First-principles data

formula  symmetry  system  measured  functional  remark  result
CdPbSSe  P3m1  -  -  AK13  -  hole effective mass (harmonic mean over directions) 1.848 m₀
InGa3AsBi3  R3m  on the lattice of InGa3AsSb3  -  DFT-LDA  -  density of states within about 0.2 eV of the Fermi energy 0.120 states/eV per atom
tetragonal Hf₄NiSi  I422  -  -  MACE-MPA-0 (machine-learned potential)  -  modulus of rigidity (Hill average) 57.53 GPa; Hill Young's modulus EH 151.8 GPa; elastic stiffness c11 212.7 GPa; elastic stiffness c12 114.8 GPa; elastic stiffness c13 101.7 GPa; elastic stiffness c33 199.8 GPa
zinc-blende boron phosphide  -  uniaxially strained by -2.4% along [001]  -  GFN1-xTB (tight binding)  -  min. optical phonon freq. at Γ (imag. as negative) 793.0 cm^-1
wurtzite ZnSe  P63mc  -1% biaxial strain in the (11-20) plane  unstrained ZnSe (P63mc): volume 22.39 Å³/atom (diffraction)  r2SCAN meta-GGA  -  volume 22.5 Å^3/atom
YZrCu2Ge2  P-6m2  -  -  HSE06 hybrid DFT  -  density of states within about 0.2 eV of the Fermi energy 0.287 states/eV per atom
cubic Mn₃ZnC  Pm3̄m  (110) in-plane biaxial strain of -1.2%  -  PBEsol+DMFT  -  calculated band gap 0.00 eV
orthorhombic AgAlSeS  I2₁2₁2₁  -  -  MS2  -  enthalpy of mixing ΔH_mix from the I4̄2d end members AgAlSe₂ and AgAlS₂ 4.648 meV/atom
trigonal Mg₂Cd₄S₃Se₃  P3m1  at a pressure of 1.5 GPa  -  B3PW91  -  calculated band gap 2.46 eV
orthorhombic zinc metagermanate  Amm2  uniaxially strained by +3% along [010]  -  HSE06 hybrid DFT  -  calculated band gap 3.29 eV
Ni2In-type calcium hydride  P6₃/mmc  P63/mmc starting geometry  -  DFT (PBEsol)  -  min. optical phonon freq. at Γ (imag. as negative) 162.5 cm^-1
trigonal Al₃P₂As  P3m1  -  -  PBEsol+D3  -  hole effective mass (harmonic mean over directions) 0.304 m₀
Y3PdHg2  P-3m1  -  -  HSE06 hybrid DFT  -  K0 77 GPa
CdBi2PbO6  R3  -  -  DFT (PBEsol)  -  modulus of rigidity (Hill average) 24.44 GPa; Hill Young's modulus EH 67.06 GPa; elastic stiffness c11 157.6 GPa; elastic stiffness c12 116.0 GPa; elastic stiffness c13 53.27 GPa
hexagonal BaCdOSe  P6₃mc  (0001) in-plane biaxial strain of -0.75%  -  SevenNet-0 (machine-learned potential)  -  volume 26.4 Å^3/atom
rhombohedral Zn₂BiSbO₆  R3̄  -  -  HSE06 hybrid DFT  -  ΔEf -1.36 eV/atom
monoclinic YScIn₂N₄  C2/m  (001) in-plane biaxial strain of -1.2%  -  DFT (PBEsol)  -  volume 12.5 Å^3/atom
rhombohedral Sc₂YAl₂N₅  R3̄m  -  -  r2SCAN meta-GGA  doubtful: the k-mesh, or the interpolation on it, may be too coarse  average κL at 300 K 8.219 W m⁻¹ K⁻¹; c-axis κ_lat at 300 K 6.636 W m⁻¹ K⁻¹; direction-averaged lattice contribution to the thermal conductivity at 300 K with every element isotopically pure 8.221 W m⁻¹ K⁻¹
monoclinic Ti₄PAsBiSb  P2/m  (001) in-plane biaxial strain of -1.5%  -  HISS+SOC  -  density of states within about 0.2 eV of the Fermi energy 0.372 states/eV per atom; energy relative to the unstrained structure 5.146 meV/atom; average in-plane stress (σxx + σyy)/2 (tensile > 0) -2.937 GPa
CuPbGeAs3  P1  -  -  optB86b-vdW  doubtful: it includes the strain energy of another functional's geometry  ΔEf 0.08 eV/atom
tetragonal SrMg₂InGe  I4mm  -  -  DFT-LDA  -  ΔEf -0.45 eV/atom
orthorhombic ordered MgS₀.₂₅Te₀.₇₅  Amm2  -  -  HSE06 hybrid DFT  without LO-TO splitting  maximum zone-center phonon frequency (no LO-TO splitting) 304 cm^-1
CaCuO2  P4/mmm  -1.5% uniaxial strain along [110]  -  PET-MAD-S 1.6 (machine-learned potential)  -  energy relative to the unstrained structure 2.814 meV/atom; stress along the uniaxial loading direction (positive for tension) -5.161 GPa
HfPtPd2  P4/mmm  -  -  PET-OMAD-S (machine-learned potential)  -  elastic stiffness c44 114.0 GPa; ν_VRH 0.286; polycrystalline longitudinal sound velocity 4.573 km/s; shear sound speed (polycrystalline) 2.501 km/s; Debye temperature from elastic constants 332.6 K
tetragonal LaRh₂Si₂N  I4/mmm  (100) in-plane biaxial strain of +4.5%  -  HISS  -  density of states within about 0.2 eV of the Fermi energy 0.291 states/eV per atom; energy relative to the unstrained structure 55.20 meV/atom; average in-plane stress (σxx + σyy)/2 (tensile > 0) 11.78 GPa
BaMg2H6  P4/mmm  -  -  r2SCAN meta-GGA  -  min. optical phonon freq. at Γ (imag. as negative) 146.9 cm^-1
hexagonal VMoSe₄  P6̄m2  -  -  DFT-LDA  -  calculated band gap 0.00 eV
vacancy-ordered double perovskite Rb2SnCl6  Fm-3m  -  -  DFT-LDA  -  static dielectric constant κ 6.6
cubic calcium hexafluorozirconate  -  (001) in-plane biaxial strain of +0.8%  -  HSE06 hybrid DFT  -  calculated smallest direct gap 9.202 eV
monoclinic ordered AgBiS₁.₅Se₀.₅  C2  -  -  HSE06 hybrid DFT  -  calculated band gap 1.26 eV
monoclinic SrCa₅P₃At₃  Cm  at a pressure of 1.5 GPa  -  r2SCAN meta-GGA  -  static dielectric constant κ 11.0
tetragonal ordered Rh₂NiAl₀.₅In₂.₅  I4/mmm  -  -  r2SCAN meta-GGA  -  min. optical phonon freq. at Γ (imag. as negative) 79.61 cm^-1